With DFT-PBE, we obtain for As at the Se position in HgCdSSe (R3m) (dopant: As, 25%) a lattice constant a of 4.290 Å, a lattice parameter c of 21.30 Å, a mean dopant–neighbour distance over the 4 closest atoms of 2.614 Å and a volume change per atom of -0.384 %.
With DFT (r2SCAN), we obtain for LaYO3 (R32) a lattice constant a of 6.031 Å and a lattice parameter c of 15.27 Å.
With DFT-PBEsol, we obtain for Al at the Ni position in NiTiSi4 (R-3m) (1 out of 4) a lattice constant a of 3.669 Å, a lattice parameter c of 23.15 Å, a mean dopant–neighbour distance over the 8 closest atoms of 2.477 Å and a volume change per atom of 3.754 %.
With DFT-PBEsol, we obtain for Ba at the Cs position in Hg3Cs2S4 (Ibam) (dopant: Ba, 25%) a lattice constant a of 6.530 Å, a length of lattice vector b of 11.15 Å, a lattice parameter c of 14.06 Å, a mean dopant–neighbour distance over the 6 closest atoms of 3.235 Å and a volume change per atom of -0.949 %.
With DFT (r2SCAN), we obtain for C at the N position in NbTaN2 (P-6m2) (1 out of 24) a lattice constant a of 2.965 Å, a lattice parameter c of 5.589 Å, a mean dopant–neighbour distance over the 6 closest atoms of 2.199 Å and a volume change per atom of 0.145 %.
With DFT-PBE, we obtain for alpha-CdSO4 (Pmn21) a lattice constant a of 6.589 Å, a length of lattice vector b of 4.856 Å and a lattice parameter c of 4.887 Å. As measured, CdSO4 (Pmn21) has a = 6.558, b = 4.698, c = 4.719 Å (diffraction, on the paper's own axes).
Calculations on InGaAsBi (R3m) with DFT (r2SCAN) yield a lattice constant a of 4.402 Å and a lattice parameter c of 21.57 Å.
Calculations on Se at the P position (next to 1 B) in GaB2P3 (P3m1) (1 out of 12) with DFT-PBEsol yield a lattice constant a of 3.386 Å, a lattice parameter c of 8.596 Å, a ⟨dNN⟩ at the dopant site of 2.104 Å and a volume change per atom of 0.677 %.